orthorhombic Sc5As4S (Immm) was studied in DFT-r2SCAN, where its E_form equals -1.72 eV/atom. tetragonal In2AgSc (P4/mmm) was studied in DFT-PBEsol, where its cell volume per atom equals 20.4 Å³/atom. monoclinic In2Cu2TeS3 (C2) was studied in DFT-r2SCAN, where its mass density equals 5.19 g/cc, its energy relative to competing phases equals 29 meV/atom and its cohesive energy E_c equals 3.50 eV/atom. Within G₀W₀@r2SCAN (with r2SCAN's spin-orbit coupling added), tetragonal Zn2SiTe4 (I-42m) is found to have a theoretical spin-orbit-corrected G0W0 minimum direct gap of 2.61 eV and a theoretical ΔE_g (direct minus fundamental, SOC-corrected G0W0) of 0.53 eV. FeCoB2 (P21/m) was studied in DFT-r2SCAN, where its total magnetic moment per atom equals 0.00 μB/atom. Within the study of a defect (r2SCAN, against HSE06's band edges), interstitial Zn in SrNb8O14 (Pbam) is found to have a defect formation energy at mid-gap under the most favorable growth conditions of 1.24 eV and a midgap interstitial formation energy E_form relative to the elemental phase of 1.24 eV. Within G0W0 with the Wannier-Mott model (from r2SCAN), tetragonal SnZnAg2Te4 (I-4) (remark: with the binding by the Wannier-Mott model) is found to have a theoretical G0W0+BSE optical gap of 0.87 eV and an energy of the lowest-lying direct excitonic state at the G₀W₀+BSE level of 0.87 eV. Within DFT-r2SCAN, a neutral missing thulium atom (V_Tm) in tetragonal Cd3RuTm4 (P4/mmm) (Tm-rich) is found to have a ΔE_f of 1.74 eV. layered perovskite Nb2Sr2O7 (Cmc21) was studied in a search for surface states (r2SCAN), where its theoretical energy depth to which empty surface states extend into the bandgap equals 0.00 eV, its theoretical in-gap extent of occupied surface states above the bulk VBM equals 0.03 eV and its theoretical total in-gap energy width of surface states equals 0.03 eV. Within DFT-r2SCAN, a (10-10) slab of hexagonal Al3RuZr2 (P63/mmc) is found to have a work function φ of 3.66 eV. monoclinic SnCu2SeS2 (Cc) was studied in DFT-r2SCAN, where its B_0 equals 70 GPa. Within r2SCANh, tetragonal Ba3GeO5 (I4/mcm) is found to have a cell volume per atom of 17.2 Å³/atom. Within r2SCAN+rVV10, a neutral missing molybdenum atom (V_Mo) in cubic GeMo4S8 (F-43m) is found to have a change in total cell magnetization due to one vacancy of 0.00 μB. Pt5PbSi (P4/mmm) was studied in DFT-r2SCAN, where its G-modulus equals 59 GPa and its modulus of elasticity in tension equals 162 GPa. Within a Pourbaix diagram (r2SCAN+U, with tabulated energies of ions and oxides), triclinic Ir8Ni7CdLa16O48 (P-1) (pH: 7) is found to have an energy above the Pourbaix hull at pH = 7 and E = 1.23 V of 0.21 eV/atom, a proportion of atoms other than O and H forming aqueous or gaseous species at 1.23 V and pH 7 of 75 % and a volume ratio of oxygen-containing solid products to the parent phase at pH 7 and 1.23 V of 0.3. Within r2SCAN+rVV10, Sc4AsTe3 (Cmmm) is found to have a cell volume per atom of 24.0 Å³/atom. Within DFT-r2SCAN, tetragonal Al3Ir4Li (I4/mmm) is found to have a B_0 of 227 GPa. Within DFT-r2SCAN, a (010) slab of orthorhombic MoGdB4 (Pbam) is found to have a work function φ of 4.00 eV. Within DFT-HSE06, rhombohedral Ga4CdP4S (R3m) is found to have a theoretical E_gap of 2.36 eV. Within r2SCAN+rVV10, tetragonal La5AsSe4 (I4/mmm) is found to have a G-modulus of 38 GPa and a modulus of elasticity in tension of 98 GPa. Ta4W3 (I4/mmm) was studied in DFT-r2SCAN, where its theoretical E_gap equals 0.00 eV. Within a fit to the RPA's screening (on r2SCAN's bands), β-CdP2 (P43212) is found to have a range-separation parameter μ of 1.21 Å⁻¹. monoclinic AlPd2Ca2 (C2/c) was studied in DFT-r2SCAN, where its total magnetic moment per atom equals 0.00 μB/atom. Within DFT-r2SCAN, a (001) slab of monoclinic MgSr2TeO6 (C2/m) is found to have a surface energy of 1.42 J/m2. Within the study of adsorption in HSE06 (starting from r2SCAN's structures), a (100) slab of tetragonal Zr2B (I4/m) is found to have a HSE06 ΔE_ads(O) of -3.309 eV. AsPO5 (P212121) was studied in DFT-HSE06, where its theoretical E_gap equals 4.50 eV. A nickel dopant on an antimony site (Ni_Sb) in rhombohedral ScSb3Te6 (R-3m) was studied in the study of a defect (r2SCAN+rVV10, along one configuration coordinate), where its FWHM of the defect emission band at 300 K equals 0.36 eV and its Huang-Rhys factor of the defect equals 49.2. Within DFT-r2SCAN, a (10-10) slab of trigonal AlGa2Fe6 (P-3m1) is found to have a surface energy of 1.92 J/m2. RuVTe3 (P21/m) (compare: mixture) was studied in DFT (LDA), where its LDA equilibrium volume equals 23.58 Å³/atom, its formation energy in the local density approximation equals -0.184 eV/atom and its highest LDA on-site magnetic moment equals 0.00 μB. orthorhombic AlTi4N2 (Cmcm) was studied in DFT-r2SCAN, where its total magnetic moment per atom equals 0.00 μB/atom. SrSeO3 (P21/m) was studied in DFT-HSE06, where its E_form equals -1.92 eV/atom. Experimentally, SrSeO3 (phase not stated) has a formation enthalpy of -250.4 kcal/mol, or -2.172 eV/atom (298 K). Within r2SCAN+U, orthorhombic VScO4 (Cmcm) is found to have a G-modulus of 50 GPa and a modulus of elasticity in tension of 127 GPa.